Simulation summary

According to DFT (LDA), Ga₄AlAs₅ (I4̄m2, #119) has an E_f of -0.36 eV/atom.

At the DFT (LDA) level, scandium tantalate (ScTaO₄) (P2₁, #4) ((100) biaxial strain, ε = +1.5%) shows a calculated band gap of 3.06 eV.

At the DFT-PBE level, brookite TiO2 (Pbca) (+1.6% biaxial strain in the (010) plane) shows a maximum first-shell bond length around oxygen of 2.115 Å and an out-of-plane strain ε⊥ for the (010) orientation of -1.614 %.

According to DFT-r2SCAN, a sheet of CrGeTe3 (+1.2% biaxial strain in its plane) has an electron affinity (EA) of 4.56 eV.

According to DFT-PBEsol, In₃N₂Sb (P3m1, #156) has an E_f of 0.08 eV/atom.

At the DFT-PBE level, CoAgAl (P3m1, #156) ((0001) biaxial strain, ε∥ = +2.4%, ε⊥ = 0) shows a density of states N(E) averaged over approximately EF ± 0.2 eV of 0.756 states/eV per atom, an average electron speed at the Fermi level of 3.126 10⁵ m/s, a degree of spin polarisation around EF of -46.72 %, a maximum spin magnetic moment on a single atom of 1.170 μ_B, a strain energy per atom of 13.06 meV/atom and a mean in-plane stress σ∥ (positive = tensile) of 5.779 GPa.

According to DFT (LDA), Ta₂Te (P3̄m1, #164) has a density of states N(E) averaged over approximately EF ± 0.2 eV of 0.829 states/eV per atom.

In the lab, TaP (non-centrosymmetric body-centred tetragonal (NbAs type), I41md) shows a highest zone-centre phonon of 410.9 cm⁻¹ (single crystal, 300 K, polarized micro-Raman). According to MS2, TaP (Fm-3m) (remark: without LO-TO splitting) has a top zone-centre optical mode of 274 1/cm.

At the DFT-PBEsol level, double perovskite Ba2CdWO6 (Fm-3m) shows a volume of 14.5 Å^3/atom.

According to PET-OMat-S (machine-learned potential), HfZrNbN₃ (P3̄m1, #164) (P3̄m1 ordering, 33% unlike pairs) has a bulk modulus B of 255 GPa.

According to r²SCAN+rVV10, FeNbAs₂Cl₂ (P6̄m2, #187) has a magnetic moment per atom of 0.35 μB per atom.

At the Stillinger-Weber (force field) level, Zn₆STe₅ (Cm, #8) ((010) biaxial strain, ε = -1%) shows a volume of 26.6 Å^3/atom.